Q: What does DFT-PBEsol give for AsInS2 (space group R3m) (remark: doubtful)?
A: The mean high-frequency relative permittivity is 24.38 and the directionally averaged long-wavelength refractive index is 4.937.

Q: What does SevenNet-l3i5 (machine-learned potential) give for Ta5WMn4 (space group P4/mmm) (6 GPa)?
A: The V/N is 15 Å³ per atom.

Q: What does DFT-r2SCAN give for Ti4Mn3Fe (space group I4/mmm) (+0.8% uniaxial strain along [001])?
A: The computed bandgap is 0.0 eV.

Task: estimate the HSE06+D3(BJ) result for P (space group Pa-3).
Answer: V/N 32 Å³ per atom
When P (Cmce) is measured, the volume is 19.03 Å³/atom (293 K, diffraction).

Task: estimate the DFT-HSE06 result for CdGa4O7 (space group C2/c).
Answer: computed min. direct gap 3.771 eV

Q: What does PET-OMAD-S (machine-learned potential) give for Cs2TlI3 (space group Immm)?
A: The formation energy per atom is -1.3 eV per atom.

Q: What does SevenNet-l3i5 (machine-learned potential) give for HfTi2V2N5 (space group R3m)?
A: The V/N is 10 Å³ per atom.

Task: estimate the DFT-r2SCAN result for Ti2Au2Al3Ga (space group Fmmm).
Answer: electronic density of states near the Fermi level (within about 0.2 eV) 0.462 states/eV per atom